Computed values

crystal; space group; case; method; remark; result; experimental value
tetragonal ZnCdO2; P-4m2; -; vdW-DF; -; calculated band gap 0.25 eV; -
InGaS2; Pmn21; -; r²SCAN; doubtful: it relaxed to a cell whose proportions differ from the given one's by over 8%; V/N 23.1 Å3/atom; -
monoclinic In2GaAl3As6(100); C2/m; 6.8 Å film; vdW-DF; -; vacuum work function 3.92 eV; -
zinc-blende CuCl; F-43m; (110) surface, 3.8 Å film; HSE; -; calculated minimum direct band gap 3.099 eV; bulk CuCl (F-43m): band gap 3.3 eV
ReMoS2Te2; P3m1; Sb substituting for Te (next to 3 Re), 1 in 8; PET-OMAD-S (machine-learned potential); doubtful: it includes the strain energy of another functional's geometry; substitutional energy -0.36 eV; -
tetragonal SnGeO4(100); I-4m2; 3.9 Å film; GGA-PBE; -; conduction band minimum below the vacuum level 5.45 eV; -
orthorhombic BaSrZrMnO6; Pmmm; -; r²SCAN; not the ground state; net spin moment 0.30 μB per atom; -
rhombohedral tungsten(IV) sulfide; -; two-dimensional crystal, 2 layers; rev-vdW-DF2; doubtful; IP 5.43 eV; WS2 (R3m): ionisation energy 5.74 eV (film, 1 layer)
tetragonal RuNiSi2; P4/mmm; -; GGA-PBEsol; -; incompressibility 239 GPa; -
orthorhombic SnSiO4; Cmmm; -; HSE06@PBE; -; calculated band gap 3.66 eV; -
monoclinic tungsten diphosphide (WP2); C2/m; -; GGA-PBE; -; shortest interatomic contact 2.205 Å; -
Ni3Si; Pm-3m; neutral H interstitial, 32-atom cell, Si-rich; SevenNet-0 (machine-learned potential); -; defect formation enthalpy ΔHf 0.20 eV; -
trigonal Sn2SiGe3; P3m1; In_Sn center (site 2 of 2), 12.5% In; r²SCAN; -; density of states within about 0.4 eV of the Fermi energy 0.116 states/eV per atom; -
tetragonal HfTaNbC3(110); I4mm; 6.7 Å film; PET-OMat-S (machine-learned potential); -; E_surf 1.36 J/m^2; -
cubic CaHfIrZn; F-43m; Zn_Hf^{0} center, 32-atom cell, from the pure elements; DFT-LDA; doubtful: it includes the strain energy of another functional's geometry; defect formation enthalpy ΔHf 0.85 eV; -
rock-salt vanadium(IV) carbide; -; -; GGA-PBEsol; -; density of states within about 0.4 eV of the Fermi energy 0.553 states/eV per atom; -
tetragonal ScCu2PS2(100); I4/mmm; 5.5 Å film; GGA-PBEsol; -; density of states within about 0.2 eV of the Fermi energy 0.676 states/eV per atom; -
Li2Ga; -; (010) film, about 9 Å thick, with Pd for the outermost Li; GGA-PBE; -; density of states within about 0.2 eV of the Fermi energy 0.489 states/eV per atom; -
orthorhombic PtCu4; Immm; -; DFT-LDA; -; density of states within about 0.2 eV of the Fermi energy 0.360 states/eV per atom; -
monoclinic Th2SeS5; Pm; two-dimensional crystal, 2 layers; HSEsol; doubtful; IP 6.75 eV; -
cubic Hg4Te3Se; P-43m; -; PET-MAD-S 1.6+D3(BJ) (machine-learned potential); -; "transverse elastic wave velocity in the polycrystal 1.184 km/s; ΘD (elastic) 123.5 K"; -
trigonal Ga2AsSb(11-20); P3m1; 6.3 Å film; r²SCAN+D3(BJ)-ATM; -; conduction band minimum below the vacuum level 4.53 eV; -
monoclinic Pb3Cd2Se5; C2/m; -; HSEsol; -; calculated minimum direct band gap 1.596 eV; -
tetragonal HfZrNbN3(110); I4mm; 6.7 Å film; PW91; -; vacuum work function 2.24 eV; -
triclinic Ga2Al4P2SbAs3; P1; -; MACE-MPA-0+D3(BJ) (machine-learned potential); -; "Hill shear modulus 36.46 GPa; E_VRH 95.43 GPa; highest zone-center phonon frequency of the computed cell 409.8 cm-1; ΔH_mix relative to GaAl2PAs2 (Cm) and GaAl2PSb2 (Cm) 3.154 meV atom⁻¹; Poisson's ratio (Hill) 0.309; HV (empirical estimate) 5.505 GPa"; -
tetragonal CaSnF2I2; P4mm; two-dimensional crystal, 1 layer; rev-vdW-DF2; doubtful; conduction band minimum below the vacuum level 3.86 eV; -
CuZnO2; P3m1; neutral O vacancy (site 1 of 6), 48-atom cell; DFT-LDA; -; density of states within about 0.4 eV of the Fermi energy 0.587 states/eV per atom; -
monoclinic W2Se3S; Cm; two-dimensional crystal, 2 layers; CHGNet 0.3.0+D3(BJ) (machine-learned potential); -; energy of cleavage 0.54 J/m^2; -
L12 PtNi3; Pm-3m; (111) surface, 6.3 Å film; DFT-LDA; doubtful; net spin moment 0.64 μB per atom; -
zincblende magnesium telluride(110); -; 20.7 Å film; rSCAN; -; conduction band minimum below the vacuum level 3.21 eV; -
rock-salt lithium hydride; -; Ni_Li center, 12.5% Ni; r²SCAN; -; average nearest-neighbor distance at the 6-coordinate dopant site 1.799 Å; -
monoclinic Sn2Ge2C(010); Cm; 3.9 Å film; GGA-PBE; -; calculated minimum direct band gap 0.606 eV; -